Volume: calculated and measured

UNi2 (P63/mmc)
- calculated, SevenNet-0 (machine-learned potential): 14.35 Å³/atom
- calculated, PBE: 14.46 Å³/atom
- calculated, r2SCAN: 14.27 Å³/atom
- calculated, PBEsol: 13.74 Å³/atom
- experiment: 14.69 Å³/atom (diffraction)

C3H8ON2 (Fdd2)
- calculated, r²SCAN+rVV10: 8.42 Å³/atom
- experiment: 9.10 Å³/atom (180 K, diffraction)

La5C2Br9 (Pnma)
- calculated, r²SCAN+rVV10: 28.86 Å³/atom
- experiment: 28.99 Å³/atom (293 K, diffraction)

Sb3O2F5 (P2/c)
- calculated, HSE06+D3: 16.56 Å³/atom
- calculated, r²SCAN+rVV10: 16.33 Å³/atom
- experiment: 16.76 Å³/atom (diffraction)

C3H8NO5P (P21/c)
- calculated, r²SCAN+rVV10: 8.72 Å³/atom
- experiment: 9.14 Å³/atom (293 K, diffraction)

RbSnI3 (Pnma)
- calculated, r2SCAN: 44.85 Å³/atom
- calculated, PBE: 44.93 Å³/atom
- experiment: 41.84 Å³/atom (diffraction)

C12H16CdN2O10 (P-1)
- calculated, r²SCAN+rVV10: 8.84 Å³/atom
- experiment: 9.41 Å³/atom (296 K, diffraction)

C6H14Bi2I8N2O4S2 (P21)
- calculated, r²SCAN+rVV10: 18.83 Å³/atom
- experiment: 19.12 Å³/atom (296 K, diffraction)

huntite-type LaFe3(BO3)4
- calculated, r2SCAN: 10.28 Å³/atom
- calculated, HSE06: 10.26 Å³/atom
- calculated, r²SCAN+U: 10.32 Å³/atom
- calculated, PBE: 10.57 Å³/atom
- experiment: 10.09 Å³/atom (diffraction)

C3H8N2O (P21/c)
- calculated, r²SCAN+rVV10: 8.14 Å³/atom
- experiment: 9.08 Å³/atom (297 K, diffraction)

HoRh2Si2 (I4/mmm)
- calculated, r2SCAN: 16.08 Å³/atom
- experiment: 15.94 Å³/atom (diffraction)

EuAuP (P63/mmc)
- calculated, r2SCAN: 22.03 Å³/atom
- experiment: 22.17 Å³/atom (diffraction)

RbY3F10 (P63mc)
- calculated, r2SCAN: 13.9 Å³/atom
- experiment: 13.91 Å³/atom (293 K, diffraction)

orthorhombic NbO(PO4)
- calculated, PBEsol: 14.63 Å³/atom
- calculated, MACE-MPA-0+D3(BJ) (machine-learned potential): 15.08 Å³/atom
- calculated, r2SCAN: 14.62 Å³/atom
- calculated, PET-OMat-S+D3(BJ) (machine-learned potential): 15 Å³/atom
- experiment: 14.25 Å³/atom (diffraction)

Cs2SnAs2 (Ibam)
- calculated, AFQMC on the volume (with the RPA's size correction and r²SCAN+rVV10's curve): 39.31 Å³/atom
- calculated, PBE: 41.71 Å³/atom
- calculated, r²SCANh: 40.32 Å³/atom
- calculated, PBEsol: 39.04 Å³/atom
- calculated, HSE06: 40.68 Å³/atom
- experiment: 39.40 Å³/atom (diffraction)

ZrNi2Si2 (I4/mmm)
- calculated, HSE06: 13.5 Å³/atom
- calculated, PBE: 13.84 Å³/atom
- calculated, LDA: 13.1 Å³/atom
- calculated, optB86b-vdW: 13.66 Å³/atom
- calculated, r2SCAN: 13.56 Å³/atom
- experiment: 13.61 Å³/atom (diffraction)